Simulation summary

Crystal; Space group; Case; Theory; Calculated direct gap Eg,dir [eV]; experiment
Sr3PCl3; Pm-3m; on the lattice of Ca3PCl3; GW (G₀W₀@PBE); 1.930; -
matlockite-type ClOY; -; -; GW (G₀W₀@PBE); 6.881; -
pyrochlore AgTaO3; Fd-3m; -1.2% biaxial strain in the (110) plane; HSE06 hybrid DFT; 3.106; -
AsCdClZn; R3m; -; r2SCAN0; 0.478; -
NaYF4; R-3m; on the lattice of NaInF4; DFT-LDA; 7.042; -
ordered Ge0.5Si0.5O2; C2; +1.5% biaxial strain in the (001) plane; HSE06@PBE; 6.069; -
CSi2O6; C222; -; HSEsol; 7.913; -
GeN8Si2Sn3; Pm; +3% biaxial strain in the (001) plane, other dimensions held; HSE06@PBE; 2.416; -
half-Heusler LuNiSb; F-43m; -; DFT (PBEsol); 1.224; -
Ga2LaLuO6; P4/mmm; -; RPBE; 3.567; -
ordered CdTe0.75Se0.25; P-43m; +1.8% shear strain between [001] and [110]; HSE06@PBE; 1.278; -
Mg2SSe; P-4m2; -; DFT (PBE); 2.777; -
O2Si; I41/amd; at 9 GPa; DFT (PBEsol); 7.346; O2Si (P42/mnm) at ambient pressure: optical gap 8.75 eV (single crystal, 290 K, optical absorption threshold)
CGe2O6; C222; on the lattice of Si2CO6; HSE06@PBE; 6.142; -
Al3Ga2InN6; P3m1; -0.8% biaxial strain in the (10-10) plane; DFT-LDA; 1.293; -
AsGa3P2; P3m1; -; DFT (PBEsol); 1.188; -